Task: estimate the BEEF-vdW result for orthorhombic Co2Rh3 in Cmmm, no. 65.
Answer: E_form 0.06 eV/atom

Q: What does GGA-PBEsol give for Ti2PtAl3 in Cmmm (+1.5% shear strain between [100] and [010])?
A: The N(E) within ~0.2 eV of E_F is 0.690 states/eV per atom, the strain energy is 1.072 meV/atom and the shear component of the stress tensor is 1.509 GPa.

Task: estimate the GGA-PBEsol result for orthorhombic Sc2Sn3Ti3Zr in Amm2, no. 38.
Answer: θ_D from elastic constants 331.6 K

Task: estimate the GGA-PBEsol result for YSc2GaN4 in P1 (Cm order with 46% unlike pairs) (remark: doubtful: it relaxed to a cell whose proportions differ from the given one's by over 8%).
Answer: calculated E_g 0.56 eV

Task: estimate the rev-vdW-DF2 result for orthorhombic F8InNb in Amm2, no. 38 (remark: doubtful).
Answer: hole effective mass (harmonic mean over directions) 3.297 m₀

Task: estimate the r²SCAN result for orthorhombic N6OP4 in Pnnm, no. 58.
Answer: E_form -0.66 eV/atom

Task: estimate the PET-OMat-S (machine-learned potential) result for Co2Au6Ni in Fmmm.
Answer: cell volume per atom 15.7 Å^3/atom

Task: estimate the HSE12s result for Co2B in I4/mcm (at 2.5 GPa) (remark: doubtful: the cell isn't fully relaxed).
Answer: net magnetization 1.25 Bohr magnetons per atom
Experiment gives Co2B (I4/mcm) a net moment of 0.54 μB/atom (at a low temperature, by magnetometry, on a single crystal).